First-principles data

In the lab, Ge3N4 (Fd-3m) shows a highest zone-centre phonon of 854 cm⁻¹ (polycrystal, Raman). germanium nitride (Ge3N4) (space group I-43d, no. 220) was studied in GGA-PBEsol (remark: without LO-TO splitting), where its highest-frequency Γ mode without LO–TO splitting equals 834 1/cm.